Simulation summary

r2SCAN predicts that CaRhSn$_{2}$ in #63 has a modulus of rigidity of 39 GPa and a Young's modulus of 99 GPa.

r2SCAN gives UMgPd$_{6}$ in #123 a density ρ of 11.44 g/cm3, an energy relative to competing phases of -15 meV atom⁻¹, an atomization energy per atom of 4.58 eV per atom and a density of states at the Fermi energy of 0.55 per eV per atom.

HSE06 gives Zn$_{2}$NBr in #33 a theoretical band gap of 3.4 eV. When it is measured, the band gap is 3.28 eV.

r2SCAN gives neutral V$_{\mathrm{Se}}$ in copper zinc silicon selenide in #31 a net magnetic moment of the vacancy supercell relative to the pristine supercell of 0.00 Bohr magnetons.

r2SCAN gives Ca$_{2}$CuGe in #11 a theoretical band gap of 0.0 eV.

r²SCAN+rVV10 predicts that K$_{3}$NaSn$_{3}$Se$_{8}$ in #125 has a magnetic moment per atom of 0.0 μB/atom.

r2SCAN gives Mg$_{2}$RhIn$_{5}$ in #123 a formation energy of -0.2 eV per atom.

r2SCAN gives the (310) surface of Nb3B2 in P4/mbm an E$_{surf}$ of 3.4 J/m².

r2SCAN predicts that the (11-2) surface of TaPd5 in C2/m has an E$_{surf}$ of 1.8 J/m².

r²SCANh predicts that TaCd8Zn7Si16P32 in I-4 has a formation energy of -0.3 eV per atom.

r²SCAN+rVV10 gives Ag$_{2}$HgGeSe$_{3}$S in #31 a modulus of rigidity of 13 GPa and a Young's modulus of 35 GPa.

r2SCAN gives B at infinite dilution in Zr$_{2}$AlC MAX phase a solution energy of B on the C site of -0.46 eV, a C-site substitutional solution enthalpy of B at solute saturation of 0.96 eV and a relaxation volume of B on the C site of 5.0 Å3.

r²SCAN+rVV10 gives MnNiP in #189 a maximum local moment m$_{max}$ of 3.20 Bohr magnetons, a saturation magnetic polarisation J$_{s}$ of 0.00 T, a magnitude of the spin polarization at the Fermi level of 0.00 % and an energy change from FM to the most stable non-FM ordering of -60 meV per magnetic atom.

r2SCAN predicts that La$_{5}$Sb$_{3}$ in #193 has a bulk modulus B of 55 GPa.

r2SCAN predicts that YPaRh$_{2}$ in #225 has a formation energy of -0.7 eV per atom.

r2SCAN gives Sr at infinite dilution in TaNb$_{2}$W$_{2}$ in #63 a strontium heat of solution of 4.93 eV, a Sr dissolution enthalpy under solute-saturated conditions of 4.93 eV and a ΔV per Sr atom of 10.5 Å3.

PBEsol gives Cu$_{32}$MgHg$_{15}$O$_{64}$ in #82 a magnetic moment per atom of 0.0 μB/atom.

r2SCAN predicts that rock-salt TaC in Fm-3m has a modulus of rigidity of 232 GPa and a Young's modulus of 567 GPa. Experimentally, it has a shear modulus of 216 GPa (room-temperature experiment of Brown et al. 1966) and a Young's modulus of 579 GPa.

r²SCAN+rVV10 predicts that the (001) surface of Y4TeS2 in Cmcm has an E$_{surf}$ of 0.9 J/m².

HSE06 predicts that Pb$_{3}$TiO$_{5}$ in #99 has a theoretical band gap of 2.3 eV.

r2SCAN gives the (1 1 0) face of potassium cuprate(III) in #63 an IP of 3.8 eV.

r²SCAN, with a core hole predicts that Mg$_{4}$Se$_{3}$S in #160 (element: Se) has an average Se 3d5/2 binding energy (core-hole method) of 52.62 eV and a range of Se 3d5/2 core-level binding energies across sites of 0.08 eV.

PBEsol predicts that the (02-21) surface of Ta2V3Mn in R-3m (no spin) has an E$_{surf}$ of 3.4 J/m².

r2SCAN predicts that Sc$_{4}$Ti$_{3}$SnO$_{14}$(10$\bar{1}$1) in #166 has an E$_{surf}$ of 0.8 J/m².